{"formula": "ZrTa4W3C8", "sg": "R3m", "case": "-1.6% biaxial strain in the (0001) plane", "xc": "GGA-PBEsol", "volume per atom [Å³/atom]": 10.7}
{"formula": "TaVCN", "sg": "#174", "xc": "PET-OMat-S (machine-learned potential)", "GH [GPa]": 131.2, "E_Hill [GPa]": 340.2, "elastic stiffness c11 [GPa]": 423.4, "elastic stiffness c12 [GPa]": 227.4, "elastic stiffness c13 [GPa]": 150.3, "elastic stiffness c33 [GPa]": 607.0}
{"formula": "LiCaCu4", "sg": "#65", "case": "+1% (100) biaxial strain", "xc": "GGA-PBEsol", "average DOS within approximately ±0.2 eV of the Fermi level [states/eV per atom]": 0.397}
{"formula": "GeSi5N8", "sg": "#6", "case": "-2.4% (100) biaxial strain", "xc": "r²SCAN", "elastic strain energy [meV/atom]": 19.49, "mean in-plane stress (negative in compression) [GPa]": -12.45}
{"formula": "Nb3Te4", "sg": "#176", "case": "+0.5% (0001) biaxial strain", "xc": "GGA-PBEsol", "average DOS within approximately ±0.4 eV of the Fermi level [states/eV per atom]": 0.434}
{"formula": "Rb3La2P3", "sg": "#166", "xc": "GGA-PBEsol", "theoretical bandgap [eV]": 0.00}
{"formula": "Co6PtNi", "sg": "#187", "case": "-1.6% [0001] uniaxial strain", "xc": "GGA-PBEsol", "average DOS within approximately ±0.2 eV of the Fermi level [states/eV per atom]": 0.693, "near-EF spin polarization [%]": -51.72, "max. atomic spin moment ms [Bohr magnetons]": 1.680, "elastic strain energy [meV/atom]": 3.588, "σ (uniaxial, tension positive) [GPa]": -6.341}
{"formula": "Ta2Si4C5", "sg": "#166", "case": "under 4.5 GPa pressure", "xc": "rev-vdW-DF2", "average DOS within approximately ±0.4 eV of the Fermi level [states/eV per atom]": 0.179}
{"formula": "InVC2", "sg": "#156", "case": "-1% [0001] uniaxial strain", "xc": "GGA-PBE", "remark": "doubtful", "average DOS within approximately ±0.2 eV of the Fermi level [states/eV per atom]": 0.306}
{"formula": "Li2H2OS", "sg": "#6", "xc": "SevenNet-l3i5+D3(BJ) (machine-learned potential)", "remark": "without LO-TO splitting", "highest Γ-point phonon frequency [1/cm]": 3711}
{"formula": "WMoS4", "sg": "#187", "case": "-1.5% (0001) biaxial strain", "xc": "GFN1-xTB (tight binding)", "remark": "doubtful: it relaxed to a cell whose proportions differ from the given one's by over 8%", "theoretical minimum direct energy gap [eV]": 1.313, "measured": "unstrained Mo0.5W0.5S2 (alloy, P63/mmc): smallest direct gap = 1.86 eV (300 K, A exciton transition energy, exciton binding not added)"}
{"formula": "MnGaSe2Cl", "sg": "P2/m", "xc": "GGA-PBEsol", "remark": "not the ground state", "ΔEf [eV/atom]": -0.34}
{"formula": "NaCl-type RbH", "xc": "GW (G₀W₀@PBE)", "theoretical bandgap [eV]": 5.12, "measured": "band gap = 4.91 eV (powder, optical transmission)"}
{"formula": "defect chalcopyrite ZnGa2S4", "sg": "I-4", "case": "-1% biaxial strain in the (001) plane", "xc": "r²SCAN", "hole effective mass (harmonic mean over directions) [mₑ]": 0.482, "elastic strain energy [meV/atom]": 1.097, "mean in-plane stress (negative in compression) [GPa]": -0.756}
{"formula": "Hg5S4Se", "sg": "#160", "xc": "Stillinger-Weber (force field)", "remark": "without LO-TO splitting", "highest Γ-point phonon frequency [1/cm]": 346}
{"formula": "HgZnSe2", "sg": "#156", "case": "-0.5% (0001) biaxial strain", "xc": "GGA-PBEsol", "elastic strain energy [meV/atom]": 0.429, "mean in-plane stress (negative in compression) [GPa]": -0.460}
{"formula": "Mo2VReS8", "sg": "#187", "case": "+1% (0001) biaxial strain", "xc": "PBE+D3(BJ)", "lattice parameter along the a axis [Å]": 3.183, "lattice parameter c [Å]": 23.60, "density [g/cc]": 5.497, "average nearest-neighbour interatomic distance [Å]": 2.388, "shortest bond length from S to its first coordination sphere [Å]": 2.352, "distance from S to its farthest first-shell neighbor [Å]": 2.410}
{"formula": "zinc blende GaP", "xc": "GGA-PBE", "ε(0)": 13.0, "measured": "static permittivity = 10.7"}
{"formula": "MgSiN2", "sg": "#156", "xc": "HSE", "theoretical minimum direct energy gap [eV]": 2.865, "measured": "MgSiN2 (Pna21): smallest direct gap = 6.35 eV (film, optical transmittance)"}
{"formula": "Ca3P2", "sg": "P-3m1", "case": "-1% uniaxial strain along [11-20]", "xc": "GGA-PBEsol", "remark": "without LO-TO splitting", "highest Γ-point phonon frequency [1/cm]": 277}
{"formula": "ZrNbCu2", "sg": "#51", "xc": "GGA-PBEsol", "D(EF) [states/eV per atom]": 1.201}
{"formula": "SnPbSe2", "case": "sheet", "xc": "LAK", "remark": "doubtful: it relaxed to a cell whose proportions differ from the given one's by over 8%", "ΔEf [eV/atom]": -0.47}
{"formula": "ScTa", "sg": "#123", "xc": "GGA-PBEsol", "remark": "without LO-TO splitting", "highest Γ-point phonon frequency [1/cm]": 141}
{"formula": "Li2MnF6", "sg": "#136", "xc": "PET-OMat-S+D3(BJ) (machine-learned potential)", "GH [GPa]": 31.70, "E_Hill [GPa]": 80.08, "elastic stiffness c11 [GPa]": 88.70, "elastic stiffness c12 [GPa]": 51.99, "elastic stiffness c13 [GPa]": 28.56, "elastic stiffness c33 [GPa]": 111.6}